## tetragonal Sc₅SbTe₄ (100) surface in I4/m, no. 87
r²SCAN+rVV10 results
remark: perhaps lowered by a distortion
surface formation energy: 0.71 J/m²

## B20 NiSi in P213
r2SCAN results
r2SCAN λ⟨ω²⟩ with spin-orbit correction where applied: 128 meV²
logarithmic moment ω_log of the Eliashberg spectral function at the r2SCAN level, after any spin-orbit correction: 17.0 meV

## monoclinic AgAlSeS (110) surface in Cc, no. 9
r²SCAN+rVV10 results
surface formation energy: 0.58 J/m²

## cubic NiO in Fm3̄m, no. 225, temperature: 300
r²SCAN+U results
remark: without scattering by spins
lattice thermal conductivity along the most conductive direction at 300 K (BTE, r2SCAN+U): 42.14 W m⁻¹ K⁻¹
κl,avg (300 K, isotopically pure, BTE, r²SCAN+U): 43.85 W m⁻¹ K⁻¹
BTE-calculated LTC along the a axis at 300 K using r2SCAN+U: 42.14 W m⁻¹ K⁻¹
lattice thermal conductivity along the b axis at 300 K (BTE, r2SCAN+U): 42.14 W m⁻¹ K⁻¹
c-axis lattice thermal conductivity at 300 K from the Boltzmann transport equation with r2SCAN+U: 42.14 W m⁻¹ K⁻¹
experiment: thermal conductivity 30 W/(m K) (300 K), thermal conductivity 0.37 W/(cm K) (single crystal, 310 K)

## HfSeS in P3m1
r²SCAN+D4 results
highest directional κL at 300 K (r2SCAN+vdW): 14.4 W m⁻¹ K⁻¹

## triclinic CaSi₂O₅
r2SCAN results
volume per atom: 10.3 Å³ per atom
experiment: CaSi2O5 (C2/c): volume 10.00 Å³/atom (diffraction)

## tetragonal Cu₂HgSiTe₄ (103) surface in I4̄2m, no. 121
r²SCAN+rVV10 results
surface formation energy: 0.52 J/m²

## orthorhombic MgSiN₂ in Pna2₁, no. 33
PBEsol results
remark: without LO-TO splitting
maximum zone-center phonon frequency (no LO-TO splitting): 946 cm-1
experiment: highest zone-centre phonon 1026 cm⁻¹ (wurtzite-derived orthorhombic, powder, Raman)

## cubic Na₃SbSe₄
HSEsol results
ΔEf: -0.83 eV per atom

## NbMnGe in P-62m, (10-11) surface
r2SCAN results
surface formation energy: 2.10 J/m²

## orthorhombic K₂LiInAs₂ in Cmce, no. 64
HSE06 results
calculated energy gap: 1.35 eV

## DyCu4Zn2 in I4/mmm, (301) surface
r2SCAN results
surface formation energy: 1.52 J/m²

## BaRh5P2 in Immm
r²SCAN, Reuss's bound at 300 K results
r2SCAN-calculated K_Reuss at 300 K: 134.4 GPa

## rhombohedral LiScO₂ in R3̄m, no. 166
r2SCAN results
volume per atom: 10.1 Å³ per atom

## orthorhombic Cu₂ZnGeS₄
r2SCAN results
crystal density: 4.41 g/cm³
signed distance to the hull of all other phases (positive above): 6 meV atom⁻¹
cohesive energy per atom: 3.68 eV per atom
experiment: density 4.37 g/cm³ (orthorhombic)

## triclinic ZnNi₉O₁₀ in P1̄, no. 2
r²SCAN+U results
phonon mean free path at 50% cumulative lattice thermal conductivity at 300 K (BTE, r2SCAN+U): 89.2 nm
r2SCAN+U BTE 4ph share of heat-carrying phonon scattering at T = 300 K: 6.0 %
enhancement of lattice thermal conductivity by isotopic purification at 300 K (r2SCAN+U): 2.6 %

## orthorhombic SrCaSn in Pnma, no. 62, temperature: 750
r²SCAN+rVV10 results
c-axis lattice thermal conductivity at 750 K from the Boltzmann transport equation with r2SCAN: 0.86 W m⁻¹ K⁻¹

## YCuSi2 in C2/m, (311) surface
r2SCAN results
electron work function: 3.95 eV

## rhombohedral HgIn₄P₄S in R3m, no. 160
the Bethe-Salpeter equation for an X-ray absorption spectrum (on r²SCAN's bands) results
BSE absorption cross-section at the first S K-edge peak: 0.32 Mb

## tetragonal NbNi₂Al₅ in I4/mmm, no. 139
r²SCAN+rVV10 results
volume per atom: 13.7 Å³ per atom

## rhombohedral Zr₄BN₃ in R3̄m, no. 166, spin-orbit: if heavy
r²SCAN with the coupling to phonons results
r2SCAN electronic specific heat coefficient γ, including any spin-orbit correction: 9.40 mJ/(mol K²)

## cubic Na₂O in Fm3̄m, no. 225, temperature: 300
Boltzmann equation in PET-MAD, on a structure that the potential relaxed and DFT didn't results
isotropic average of the lattice thermal conductivity κl at 300 K from MLP-based BTE calculations: 9.58 W m⁻¹ K⁻¹
maximum directional lattice thermal conductivity κ_lat at T = 300 K (BTE with MLIP force constants): 9.58 W m⁻¹ K⁻¹
min. principal κL (300 K, BTE, MLIP): 9.58 W m⁻¹ K⁻¹
lattice thermal conductivity anisotropy ratio κ_max/κ_min at 300 K (BTE, machine-learned potential): 1.00
isotopically pure mean κL at 300 K (MLIP, BTE): 9.58 W m⁻¹ K⁻¹
average phonon linewidth-to-frequency ratio at 300 K from the Boltzmann transport equation with a machine-learned interatomic potential: 4.96 %

## monoclinic Ca₃Ga₂N₄ in C2/c, no. 15
r2SCAN results
crystal density: 4.27 g/cm³
signed distance to the hull of all other phases (positive above): -37 meV atom⁻¹
cohesive energy per atom: 4.38 eV per atom
experiment: density 4.211 g/cm³ (α, monoclinic, X-ray density)

## cubic LiPd₃In₄ in Im3̄m, no. 229
r2SCAN results
rigidity modulus: 35 GPa
Young's modulus: 96 GPa